First-principles data

formula; symmetry; functional; remark; result; observed
Sr7W4O19; C2, monoclinic; r2SCAN meta-GGA; -; electronic permittivity by r2SCAN 4.24; -
LaSiAsO6; P312, trigonal; r2SCAN, of the electrons alone, at long wavelengths; -; "refractive index 1.894; birefringence 0.001"; -
KSnH3; R3m; r2SCAN+rVV10; -; volume 21.0 Å³/atom; -
Ta2NbN3S3; Pmmn, orthorhombic; r2SCAN meta-GGA; -; energy of formation -1.13 eV/atom; -
γ-ammonium bromide; -; r2SCAN+D4; -; energy of formation -0.59 eV/atom; NH4Br (solid, Pm-3m): formation enthalpy -270 kJ/mol (298 K)
NaW2O2Br6; Immm, orthorhombic; r2SCAN+rVV10; -; volume 23.1 Å³/atom; -
LaI; P63/mmc; PBEsol, Reuss's bound at 300 K; -; Reuss bulk modulus at 300 K by PBEsol 48 GPa; -
NaLiZnS2; P3m1, trigonal; DD-r2SCANH with spin-orbit coupling; -; theoretical band gap 3.93 eV; NaLiZnS2 (alloy, P-3m1): band gap 3.41 eV (UV-Vis transmission)
double perovskite K2NaAlH6; -; r2SCAN meta-GGA; -; theoretical band gap 3.08 eV; -
MoReO6; P4/mmm; r2SCAN meta-GGA; -; energy of formation -1.88 eV/atom; -
ThOCl2; P2_1/m, monoclinic; r2SCAN+rVV10; without LO-TO splitting; top optical phonon 504 cm-1; -
Lu4PbC2Sb; P-6m2, hexagonal; r2SCAN+rVV10; -; "highest plasma frequency of any direction 5.56 eV; difference between the highest and the lowest plasma frequency 5.05 eV"; -
PdTa2Se4; R-3m, rhombohedral; the learned potential PET-MAD, at its own relaxed structure and not DFT's; -; "volume, as a learned potential alone relaxes it 21.50 Å³ per atom; formation energy, as a learned potential alone relaxes it -0.718 eV per atom; energy above rivals, as a learned potential alone relaxes it 119 meV per atom"; -
Pd2BiSb; P-6m2, hexagonal; r2SCAN meta-GGA; -; energy of formation -0.19 eV/atom; -
La3ScSb2; P-4m2, tetragonal; r2SCAN meta-GGA; -; "density 6.18 g/cm³; cohesive energy 4.46 eV/atom; states at Fermi level 0.891 per eV per atom"; -
KAu2Bi; Cmcm, orthorhombic; r2SCAN+rVV10; -; volume 29.6 Å³/atom; -